Simulation summary

Q: What does DFT (LDA) give for Mn$_{2}$PdNiSb$_{2}$ (R3m, no. 160) (+2% biaxial strain in the (0001) plane, other dimensions held)?
A: The density of states N(E) averaged over approximately E$_{F}$ ± 0.2 eV is 0.285 states/eV per atom, the spin polarization P close to the Fermi level is 75.19 % and the maximum site-projected spin moment is 3.959 Bohr magnetons.

Task: estimate the MS-B86bl result for D023 MnPd3 (I4/mmm) (remark: not the ground state).
Answer: density of states N(E) averaged over approximately E$_{F}$ ± 0.2 eV 0.776 states/eV per atom, spin polarization P close to the Fermi level -9.80 % and maximum site-projected spin moment 4.088 Bohr magnetons
In experiments on it, the ordered moment is 4 μB (powder, for Mn, neutron diffraction).

Q: What does DFT-PBEsol give for VWMoMn (P42/mmc)?
A: The density of states N(E) averaged over approximately E$_{F}$ ± 0.2 eV is 0.490 states/eV per atom.

Task: estimate the PBEsol+SOC result for TaFe$_{4}$Cd (F$\bar{4}$3m, no. 216).
Answer: density of states N(E) averaged over approximately E$_{F}$ ± 0.2 eV 0.713 states/eV per atom, maximum site-projected spin moment 1.810 Bohr magnetons and largest single-atom μ$_{orb}$ (magnitude) 0.061 Bohr magnetons

Task: estimate the DFT-PBEsol result for CaLa$_{2}$Ag$_{6}$ (P6/mmm, no. 191).
Answer: density of states N(E) averaged over approximately E$_{F}$ ± 0.2 eV 0.801 states/eV per atom, arithmetic mean of the Voigt and Reuss shear moduli 16.56 GPa, VRH-averaged elastic modulus E 45.20 GPa, elastic stiffness coefficient c$_{11}$ 109.5 GPa, elastic stiffness coefficient c$_{12}$ 79.43 GPa and elastic stiffness coefficient c$_{13}$ 43.90 GPa

Q: What does DFT-r2SCAN give for MnB$_{4}$ (Pnnm, no. 58)?
A: The density of states N(E) averaged over approximately E$_{F}$ ± 0.2 eV is 0.112 states/eV per atom, the spin polarization P close to the Fermi level is -20.35 % and the maximum site-projected spin moment is 0.708 Bohr magnetons.

Q: What does PBEsol+SOC give for NbRuFeIn (F$\bar{4}$3m, no. 216) (+1.5% biaxial strain in the (001) plane)?
A: The density of states N(E) averaged over approximately E$_{F}$ ± 0.2 eV is 0.290 states/eV per atom and the average band velocity magnitude at E$_{F}$ is 1.939 10⁵ m/s.

Q: What does SOGGA give for Hf$_{4}$Zr$_{2}$FeAs$_{2}$ (Amm2, no. 38) (-3% uniaxial strain along [010])?
A: The density of states N(E) averaged over approximately E$_{F}$ ± 0.2 eV is 0.911 states/eV per atom, the E$_{strain}$ is 9.659 meV/atom and the uniaxial stress (tension positive) is -5.314 GPa.

Task: estimate the rMS-RPBEl result for PbCd$_{2}$Se$_{2}$Te (P3m1, no. 156).
Answer: density of states N(E) averaged over approximately E$_{F}$ ± 0.2 eV 0.065 states/eV per atom

Q: What does DFT-PBEsol give for V$_{2}$MoSn (Ama2, no. 40) (+1.5% biaxial strain in the (010) plane, other dimensions held) (remark: doubtful: the average over energy may be far from the value at the Fermi level itself, and can even change the other way)?
A: The density of states N(E) averaged over approximately E$_{F}$ ± 0.2 eV is 0.660 states/eV per atom.

Q: What does BEEF-vdW give for MgSc$_{2}$O (R$\bar{3}$m, no. 166)?
A: The density of states N(E) averaged over approximately E$_{F}$ ± 0.2 eV is 0.679 states/eV per atom and the average band velocity magnitude at E$_{F}$ is 2.561 10⁵ m/s.

Q: What does LAK give for InSc$_{2}$CSn (P4/mmm, no. 123) (on the lattice of AgSc2CSn)?
A: The density of states N(E) averaged over approximately E$_{F}$ ± 0.2 eV is 0.356 states/eV per atom.